{"compound": "Ge2N2O", "space_group": "Imm2, No. 44", "system": "+3% [010] uniaxial strain, lateral dimensions fixed", "method": "HSE06@PBE", "calculated energy band gap [eV]": 3.53}
{"compound": "Co3Pt", "space_group": "Pm-3m, No. 221", "system": "20 GPa", "method": "PBEsol", "magnetic moment per atom [μ_B/atom]": 1.30}
{"compound": "B3GaN2P2", "space_group": "P3m1, No. 156", "method": "PBEsol", "calculated smallest valence-to-conduction band gap at the same k-point [eV]": 0.531}
{"compound": "BaTiO3", "space_group": "Amm2", "system": "+2.4% biaxial strain in the (001) plane, other dimensions held", "method": "LDA", "harmonic mean of the directional hole effective masses [mₑ]": 1.253}
{"compound": "Ge5Pb2Si3", "space_group": "I-4m2, No. 119", "method": "PET-MAD-S 1.6 (machine-learned potential)", "remark": "without LO-TO splitting", "highest phonon wavenumber at q = 0 (without LO–TO splitting) [cm⁻¹]": 376}
{"compound": "O6SnSr2Ti", "space_group": "Fm-3m, No. 225", "system": "uniaxial strain ∥ [110]: +3%", "method": "PBEsol", "harmonic mean of the directional hole effective masses [mₑ]": 1.127, "strain energy [meV/atom]": 8.131, "uniaxial tensile stress (negative in compression) [GPa]": 7.071}
{"compound": "gamma-Si3N4", "space_group": "Fd-3m", "system": "+0.5% biaxial strain in the (001) plane", "method": "GFN1-xTB (tight binding)", "strain energy [meV/atom]": 0.720, "average in-plane stress (σxx + σyy)/2 (tensile > 0) [GPa]": 2.541}
{"compound": "γ-CuTi", "system": "8 GPa", "experiment": "CuTi (P4/nmm) at ambient pressure: volume 14.22 Å³/atom (diffraction)", "method": "EAM (force field)", "cell volume per atom [Å^3/atom]": 13.9}
{"compound": "Ni4Pd", "space_group": "R-3m, No. 166", "system": "NM calculation", "method": "PW91", "density of states within about 0.2 eV of the Fermi energy [states/eV per atom]": 2.751}
{"compound": "AuCuSn2", "space_group": "P-6m2", "system": "-2% uniaxial strain along [1-100]", "method": "PBEsol", "density of states within about 0.2 eV of the Fermi energy [states/eV per atom]": 0.346, "strain energy [meV/atom]": 2.254, "uniaxial tensile stress (negative in compression) [GPa]": -1.562}
{"compound": "NbS3SeSn", "space_group": "P3m1, No. 156", "method": "LDA", "remark": "doubtful: it includes the strain energy of another functional's geometry", "heat of formation [eV atom⁻¹]": -0.72}
{"compound": "GaInSeTe", "space_group": "Cm, No. 8", "system": "biaxial ε∥ = -1.5%, (100) plane", "method": "PBE+D3(BJ)", "cell volume per atom [Å^3/atom]": 28.9}
{"compound": "As6Ga5In", "space_group": "P3m1, No. 156", "method": "r2SCAN", "volumetric mass density [g/cm³]": 5.333, "mean nearest-neighbour distance [Å]": 2.463, "a-axis length [Å]": 4.059, "c [Å]": 19.92, "mean distance d_avg of the 4 nearest atoms from the In site [Å]": 2.580}
{"compound": "HfCrN2", "space_group": "P-6m2", "method": "LDA", "density of states within about 0.2 eV of the Fermi energy [states/eV per atom]": 0.544, "mean carrier speed at the Fermi energy [10⁵ m/s]": 2.690, "spin polarization P close to the Fermi level [%]": 35.10, "maximum spin magnetic moment on a single atom [Bohr magnetons]": 1.699}
{"compound": "PdPt3Si2", "space_group": "Amm2, No. 38", "system": "biaxial ε∥ = -2%, (010) plane", "method": "PBEsol", "cell volume per atom [Å^3/atom]": 14.1}
{"compound": "AlGaO6Sc2", "space_group": "R3, No. 146", "method": "PBEsol", "c13 [GPa]": 124.6, "c33 [GPa]": 307.4, "c44 [GPa]": 95.66, "Hill-averaged Poisson ratio": 0.307, "aggregate compressional wave velocity VP [km s⁻¹]": 8.478, "transverse acoustic velocity vT in polycrystalline form [km s⁻¹]": 4.475}
{"compound": "LaLuMgO4", "space_group": "I4mm, No. 107", "method": "PBEsol", "lowest ω_opt(Γ) (< 0 if imaginary) [cm⁻¹]": -124.6, "orientationally averaged electronic relative permittivity εr,∞": 4.615}
{"compound": "K", "space_group": "Im-3m", "experiment": "a = 5.225 Å (bcc, 0 K)", "method": "PBEsol", "remark": "doubtful", "a-axis length [Å]": 5.210, "mean nearest-neighbour distance [Å]": 4.512, "shortest interatomic distance involving K [Å]": 4.512}
{"compound": "InLa2LuO6", "space_group": "R3, No. 146", "method": "mBJ", "remark": "doubtful", "harmonic mean of the directional hole effective masses [mₑ]": 2.702}
{"compound": "Ni2WSb", "space_group": "Fm-3m", "method": "PBE", "heat of formation [eV atom⁻¹]": 0.40}
{"compound": "FeHfO6Sr2", "space_group": "Fm-3m, No. 225", "method": "LAK", "density of states within about 0.2 eV of the Fermi energy [states/eV per atom]": 0.364, "spin polarization P close to the Fermi level [%]": -100, "maximum spin magnetic moment on a single atom [Bohr magnetons]": 1.755}
{"compound": "BrCuIn2Se3", "space_group": "P1, No. 1", "system": "uniaxial strain ∥ [100]: -1%", "method": "MACE-MPA-0 (machine-learned potential)", "cell volume per atom [Å^3/atom]": 29.0}
{"compound": "Al2LuO6Y", "space_group": "Imm2, No. 44", "method": "r2SCAN", "a-axis length [Å]": 5.187, "lattice parameter b [Å]": 7.412, "c [Å]": 5.212, "volumetric mass density [g/cm³]": 6.859, "mean nearest-neighbour distance [Å]": 1.949}
{"compound": "N5Sc3Y2", "space_group": "R-3m, No. 166", "system": "uniaxial strain ∥ [0001]: -3%", "method": "PBEsol", "strain averaged over the two transverse directions [%]": 0.663}
{"compound": "Ba3Sn2As4", "space_group": "P21/c", "method": "PBEsol", "harmonic mean of the directional hole effective masses [mₑ]": 1.070}
{"compound": "CrNbO10S2", "space_group": "P4, No. 75", "method": "AM05", "remark": "doubtful", "density of states within about 0.4 eV of the Fermi energy [states/eV per atom]": 0.283, "spin polarization P close to the Fermi level [%]": 49.51}
{"compound": "SnSSe", "system": "sheet, on the lattice of WSSe", "method": "PBE", "density of states within about 0.2 eV of the Fermi energy [states/eV per atom]": 0.652}
{"compound": "Fe3NNi", "space_group": "Pm-3m, No. 221", "system": "uniaxial strain ∥ [110]: +0.75%", "experiment": "unstrained Fe3NNi (Pm-3m): saturation moment per atom 1.44 μB", "method": "BLYP", "magnetic moment per atom [μ_B/atom]": 1.56}
{"compound": "Sc2InGaS6", "space_group": "R3", "method": "PBEsol", "heat of formation [eV atom⁻¹]": -1.21}
{"compound": "IrNbO8Ru2", "space_group": "Imm2, No. 44", "system": "5 GPa", "method": "r2SCAN", "density of states within about 0.4 eV of the Fermi energy [states/eV per atom]": 0.450}
{"compound": "Ga2NP", "space_group": "Pmc21, No. 26", "method": "PBE", "cell volume per atom [Å^3/atom]": 15.9}
{"compound": "BaO6Ru2Sr", "space_group": "P4/mmm, No. 123", "method": "r2SCAN", "remark": "doubtful: it includes the strain energy of another functional's geometry", "heat of formation [eV atom⁻¹]": -2.06}